First-principles data

Q: What does rigid-ion Morse (force field) give for GeSi2O6 (space group C2) (+3% biaxial strain in the (001) plane)?
A: The V/N is 15 Å³/atom.

Q: What does CHGNet 0.3.0 (machine-learned potential) give for 2H-copper gallium oxide?
A: The V/N is 11 Å³/atom.
Experiment gives CuGaO2 (R-3m) a volume of 11.32 Å³/atom (diffraction).

Task: estimate the SevenNet-0 (machine-learned potential) result for tetragonal BaTiO3 (space group P4mm) (+3% biaxial strain in the (100) plane).
Answer: V/N 14 Å³/atom
Measurements on unstrained BaTiO3 (P4mm) find a volume of 12.86 Å³/atom (diffraction).

Q: What does DFT (PBEsol) give for Bi1 O3 Ti1 (space group Pm$\bar{3}$m) (at 2 GPa)?
A: The V/N is 12 Å³/atom.

Q: What does DFT (PBE) give for Ge3 Hf3 N8 (space group C2)?
A: The V/N is 13 Å³/atom.

Task: estimate the PET-OMAD-S (machine-learned potential) result for YCu4Al8 (space group I4/mmm) (-1.5% uniaxial strain along [110]).
Answer: V/N 15 Å³/atom

Task: estimate the DFT (PBE) result for Pt (platinum) (space group Fm$\bar{3}$m).
Answer: V/N 16 Å³/atom
Experimentally, it has a volume of 15.09 Å³/atom (diffraction).

Task: estimate the DFT (PBEsol) result for WMo7Ir5Pt3 (space group Pm) (+2% uniaxial strain along [001]).
Answer: V/N 15 Å³/atom

Q: What does DFT (PBEsol) give for LaScO$_3$ (lanthanum scandate) (space group P3m1) (at 1.5 GPa)?
A: The V/N is 13 Å³/atom.
Experiment gives LaScO3 (Pnma) at ambient pressure a volume of 13.31 Å³/atom (diffraction).

Task: estimate the DFT (PBE) result for Fe1 Sc1 Si1 (space group Pnma).
Answer: V/N 15 Å³/atom

Q: What does PET-MAD-S 1.6+D3(BJ) (machine-learned potential) give for O6 Si2 Ti1 (space group C2) (+1.6% biaxial strain in the (001) plane)?
A: The V/N is 14 Å³/atom.

Task: estimate the PET-MAD-S 1.6+D3(BJ) (machine-learned potential) result for O8 Si1 Sn2 Ti1 (space group P3m1) (at 3 GPa).
Answer: V/N 23 Å³/atom

Task: estimate the MACE-MPA-0 (machine-learned potential) result for zircon-type yttrium orthovanadate (-1.5% uniaxial strain along [110]).
Answer: V/N 14 Å³/atom
When unstrained YVO4 (I41/amd) is measured, the volume is 13.28 Å³/atom (diffraction).

Task: estimate the PET-OMat-S (machine-learned potential) result for O1 Ta1 Te1 (space group Pmn2$_1$).
Answer: V/N 18 Å³/atom

Task: estimate the DFT (PBE) result for Na3BiO4 (space group Cmmm) (-2.4% biaxial strain in the (001) plane).
Answer: V/N 13 Å³/atom
In experiments on unstrained Na3BiO4 (P2/c), the volume is 13.08 Å³/atom (diffraction).

Q: What does SevenNet-l3i5 (machine-learned potential) give for Cu1 Hf5 Sn3 (space group P6$_3$/mcm) (at 2 GPa)?
A: The V/N is 20 Å³/atom.

Task: estimate the DFT-LDA result for Li2 Mg1 Sn1 (space group Fm$\bar{3}$m).
Answer: V/N 17 Å³/atom

Q: What does MACE-MPA-0 (machine-learned potential) give for Mg2ZnO3 (space group C2/m) (C2/m order with 44% unlike pairs)?
A: The V/N is 10 Å³/atom.

Q: What does PBE+D3 give for InTe (space group Fm-3m) (at 2 GPa)?
A: The V/N is 29 Å³/atom.
Experimentally, InTe (Fm-3m) at ambient pressure has a volume of 29.22 Å³/atom (diffraction).

Task: estimate the EAM (force field) result for Ag1 Co1 Fe1 Pb1 (space group F$\bar{4}$3m) (at 12 GPa).
Answer: V/N 16 Å³/atom

Task: estimate the DFT (PBEsol) result for WC-type zirconium monosulfide.
Answer: V/N 17 Å³/atom
Experimentally, ZrS (P4/nmm) has a volume of 19.88 Å³/atom (diffraction).

Task: estimate the PET-MAD-S 1.6 (machine-learned potential) result for Cd1 S4 Sn3 (space group R$\bar{3}$m) (+1.5% uniaxial strain along [0001]).
Answer: V/N 24 Å³/atom

Task: estimate the DFT (PBEsol) result for Cl3 K1 Na2 (space group Immm).
Answer: V/N 25 Å³/atom

Q: What does rev-vdW-DF2 give for NbW2Mo3S6Se6 (space group P-62m) (+1.5% uniaxial strain along [0001])?
A: The V/N is 20 Å³/atom.

Q: What does DFT (PBE) give for Au1 In1 Li2 (space group F$\bar{4}$3m) (at 5 GPa)?
A: The V/N is 16 Å³/atom.
Experimentally, Au1 In1 Li2 (F-43m) at ambient pressure has a volume of 16.90 Å³/atom (diffraction).

Task: estimate the PET-OMat-S (machine-learned potential) result for Pt1 Si1 V6 (space group Pm$\bar{3}$).
Answer: V/N 13 Å³/atom

Q: What does DFT (PBE) give for Ru1 Tm9 V4 (space group P6$_3$/mmc)?
A: The V/N is 24 Å³/atom.

Task: estimate the r2SCAN meta-GGA result for As1 In2 Sb1 (space group P3m1).
Answer: V/N 32 Å³/atom

Task: estimate the optB88-vdW result for Ga4 P1 Sb3 (space group P$\bar{4}$3m).
Answer: V/N 28 Å³/atom

Q: What does DFT-LDA give for fcc copper?
A: The V/N is 11 Å³/atom.
Experimentally, it has a volume of 11.81 Å³/atom (diffraction).

Task: estimate the DFT-LDA result for Hf1 N4 Zr3 (space group Pm$\bar{3}$m).
Answer: V/N 12 Å³/atom

Task: estimate the PET-MAD-S 1.6 (machine-learned potential) result for 21R-silicon carbide (space group R3m) (+1.5% uniaxial strain along [1-100]).
Answer: V/N 10 Å³/atom
When unstrained SiC (P3m1) is measured, the volume is 10.33 Å³/atom (diffraction).